Calculated properties

[MACE-MPA-0 (machine-learned potential)] Al₂PtNiRu (space group I4mm): formation energy = -0.37 eV per atom
[DFT (PBE)] Pb₃Se₂Te (space group C2/c): formation energy = -0.50 eV per atom
[PBE+D3(BJ)] WTi2NbS8 (space group P-6m2): formation energy = -1.16 eV per atom
[TPSS] ordered W₀.₂₅Mo₀.₇₅S₂ (space group Imm2) (remark: doubtful: it includes the strain energy of another functional's geometry): formation energy = -0.84 eV per atom
[DFT (PBEsol)] Sn₂PbSrO₆ (space group P4/mmm): formation energy = -1.88 eV per atom
[DFT (PBE)] Co₁₁Nb₆B₅ (space group C2/m): formation energy = -0.23 eV per atom
[r2SCAN+D3(BJ)] BiGaInI (space group P6₃mc) (remark: doubtful: it includes the strain energy of another functional's geometry): formation energy = -0.14 eV per atom
[TPSS] AlNaSTe (space group Pmm2) (remark: doubtful: it includes the strain energy of another functional's geometry): formation energy = -0.88 eV per atom
[PBE+rVV10L] Sn₃MgO₄ (space group P4mm) (remark: doubtful: it includes the strain energy of another functional's geometry): formation energy = -1.61 eV per atom
[DFT (PBE)] LuCu6Al6 (space group Immm): formation energy = -0.34 eV per atom
[MACE-MPA-0 (machine-learned potential)] RuO₂ (space group I4₁/amd): formation energy = -0.99 eV per atom [lab value: RuO2 (P42/mnm): formation enthalpy -72.8 kcal/mol (298 K)]
[DFT (PBEsol)] scheelite-type WPbO₄: formation energy = -1.94 eV per atom [lab value: formation enthalpy -1121 kJ/mol (tetragonal)]
[DFT (PBEsol)] CoMnOsSi (space group F4̄3m): formation energy = -0.29 eV per atom
[DFT (PBEsol)] GePb₅C₂ (space group R3m): formation energy = 0.81 eV per atom
[DFT (PBEsol)] ordered FeSe₀.₅Te₀.₅, freestanding sheet (remark: doubtful): formation energy = -0.13 eV per atom
[DFT (PBEsol)] K2SnBr6 (space group P21/c) (remark: doubtful: it includes the strain energy of another functional's geometry): formation energy = -1.46 eV per atom [lab value: formation enthalpy -1214 kJ/mol (at 298 K, by solution calorimetry)]
[MACE-MPA-0 (machine-learned potential)] HgCd₅Te₆ (space group P3m1): formation energy = -0.44 eV per atom
[DFT (PBE)] HfSi₂O₆ (space group C222): formation energy = -2.95 eV per atom
[MACE-MPA-0 (machine-learned potential)] ordered PbS₀.₃₇₅Se₀.₆₂₅ (space group Pmm2): formation energy = -0.56 eV per atom
[rev-vdW-DF2] FeSe (space group P4/nmm) (remark: not the ground state; doubtful): formation energy = -0.28 eV per atom [lab value: formation enthalpy -75.3 kJ/mol (298 K)]
[DFT-LDA] CrHfN₂ (space group P4/mmm) (remark: doubtful: it includes the strain energy of another functional's geometry): formation energy = -1.36 eV per atom
[MACE-MPA-0 (machine-learned potential)] TiMo2Si2C5 (space group R3m): formation energy = 0.07 eV per atom
[PET-OMAD-S (machine-learned potential)] La2Sc2SnSi (space group I4mm): formation energy = -0.62 eV per atom
[DFT (PBE)] NbLaO₄ (space group P4̄m2): formation energy = -2.83 eV per atom